| compound | symmetry | case | experimental value | functional | remark | result |
|---|---|---|---|---|---|---|
| Ta7Cr | #65 | - | - | DFT-PBEsol | - | near-Fermi-level density of states (DOS, window half-width ≈ 0.2 eV) 1.248 states/eV per atom; G_H 60.30 GPa; VRH Young's modulus 165.2 GPa; Poisson's ratio (Voigt–Reuss–Hill average) 0.370; longitudinal wave velocity of the polycrystalline aggregate 4.242 km s⁻¹; transverse acoustic velocity v_T in polycrystalline form 1.928 km s⁻¹ |
| CuAsS | #164 | (10-10) plane strained biaxially by -0.8% | - | r²SCAN+SOC | - | near-Fermi-level density of states (DOS, window half-width ≈ 0.2 eV) 0.262 states/eV per atom; E(ε) − E(0) 0.743 meV/atom; mean in-plane stress (negative in compression) -0.889 GPa |
| MgScPt | #63 | -4.5% equibiaxial strain in (001), other strain components zero | - | r²SCAN+SOC | - | near-Fermi-level density of states (DOS, window half-width ≈ 0.2 eV) 0.542 states/eV per atom; E(ε) − E(0) 67.19 meV/atom; mean in-plane stress (negative in compression) -14.32 GPa |
| ScNbW4 | #216 | at the lattice parameters of ScZrW4 | - | DFT-r2SCAN | - | near-Fermi-level density of states (DOS, window half-width ≈ 0.2 eV) 0.359 states/eV per atom; intraband plasma frequency ω_p (isotropic average) 4.322 eV; directionally averaged resistivity–mean free path product 17.65 10⁻¹⁶ Ω m² |
| VPd2 | #71 | - | - | r²SCAN+SOC | - | near-Fermi-level density of states (DOS, window half-width ≈ 0.2 eV) 0.812 states/eV per atom; average Fermi velocity 4.093 10⁵ m/s |
| TaWV2Ge2 | #99 | - | - | DFT-PBEsol | - | near-Fermi-level density of states (DOS, window half-width ≈ 0.2 eV) 0.712 states/eV per atom |
| YZrCu2Ga2 | #187 | - | - | optB88-vdW | - | near-Fermi-level density of states (DOS, window half-width ≈ 0.2 eV) 0.763 states/eV per atom |
| bismuth oxytelluride (Bi2O2Te) | #139 | (110) plane strained biaxially by +1.6% | - | MN12-L | - | near-Fermi-level density of states (DOS, window half-width ≈ 0.2 eV) 0.049 states/eV per atom |
| Li2Ga | #63 | uniaxial strain ε = -2% along [010] | - | DFT-r2SCAN | - | near-Fermi-level density of states (DOS, window half-width ≈ 0.2 eV) 0.212 states/eV per atom; E(ε) − E(0) 1.077 meV/atom; uniaxial stress (+ tensile, − compressive) -1.159 GPa |
| Fe2Ni | Fd-3m | - | - | DFT-PBEsol | doubtful | near-Fermi-level density of states (DOS, window half-width ≈ 0.2 eV) 0.856 states/eV per atom |
| molybdenum diarsenide (MoAs2) | #12 | uniaxial strain ε = +1.5% along [001] | - | r²SCAN+D3(BJ) | - | near-Fermi-level density of states (DOS, window half-width ≈ 0.2 eV) 0.281 states/eV per atom; E(ε) − E(0) 2.592 meV/atom; uniaxial stress (+ tensile, − compressive) 3.485 GPa |
| TiCuAl6 | #65 | - | - | DFT-PBEsol | - | near-Fermi-level density of states (DOS, window half-width ≈ 0.2 eV) 0.678 states/eV per atom |
| V3Al | #123 | - | - | DFT-r2SCAN | - | near-Fermi-level density of states (DOS, window half-width ≈ 0.2 eV) 0.694 states/eV per atom; average Fermi velocity 2.939 10⁵ m/s |
| Fe3Ge | #221 | (001) plane strained biaxially by +1.6% | unstrained Fe3Ge (Pm-3m): ordered moment = 2.2 μB (for Fe, by magnetisation measurements) | LAK | - | near-Fermi-level density of states (DOS, window half-width ≈ 0.2 eV) 0.350 states/eV per atom; average Fermi velocity 5.985 10⁵ m/s; spin polarization near the Fermi level -4.33 %; largest on-site spin moment 2.827 μB |
| WIr2Cu | #139 | - | - | BLYP | - | near-Fermi-level density of states (DOS, window half-width ≈ 0.2 eV) 0.467 states/eV per atom; average Fermi velocity 5.563 10⁵ m/s |
| Hf2ZrS4Te2 | P3m1 | - | - | HSE03 | - | near-Fermi-level density of states (DOS, window half-width ≈ 0.2 eV) 0.158 states/eV per atom |
| monoclinic tungsten diphosphide | - | (100) plane strained biaxially by +3% | - | DFT-r2SCAN | - | near-Fermi-level density of states (DOS, window half-width ≈ 0.2 eV) 0.276 states/eV per atom; E(ε) − E(0) 30.95 meV/atom; mean in-plane stress (negative in compression) 10.70 GPa |
| LaPdZnGe2 | #119 | (110) plane strained biaxially by +2% | - | DFT-r2SCAN | - | near-Fermi-level density of states (DOS, window half-width ≈ 0.2 eV) 0.246 states/eV per atom; E(ε) − E(0) 7.640 meV/atom; mean in-plane stress (negative in compression) 3.072 GPa |
| molybdenum monophosphide (MoP) | #62 | - | - | DFT-r2SCAN | - | near-Fermi-level density of states (DOS, window half-width ≈ 0.2 eV) 0.464 states/eV per atom; G_H 120.0 GPa; VRH Young's modulus 300.6 GPa; total energy with respect to the WC structure type 99.08 meV/atom; Poisson's ratio (Voigt–Reuss–Hill average) 0.252; longitudinal wave velocity of the polycrystalline aggregate 7.069 km s⁻¹ |
| dinickel boride (Ni2B) | #12 | - | - | DFT-r2SCAN | - | near-Fermi-level density of states (DOS, window half-width ≈ 0.2 eV) 0.445 states/eV per atom |
| SrCuGe3 | #107 | - | - | DFT-HSE06 | - | near-Fermi-level density of states (DOS, window half-width ≈ 0.2 eV) 0.193 states/eV per atom |
| SnGe2 | #164 | +1% equibiaxial strain in (0001), other strain components zero | - | r²SCAN+SOC | - | near-Fermi-level density of states (DOS, window half-width ≈ 0.2 eV) 0.036 states/eV per atom; E(ε) − E(0) 2.384 meV/atom; mean in-plane stress (negative in compression) 1.397 GPa |
| dihafnium nitride (Hf2N) | #141 | - | - | DFT-HSE06 | - | near-Fermi-level density of states (DOS, window half-width ≈ 0.2 eV) 0.335 states/eV per atom |
| lanthanum trialuminide (LaAl3) | #59 | - | - | DFT-r2SCAN | - | near-Fermi-level density of states (DOS, window half-width ≈ 0.2 eV) 0.325 states/eV per atom |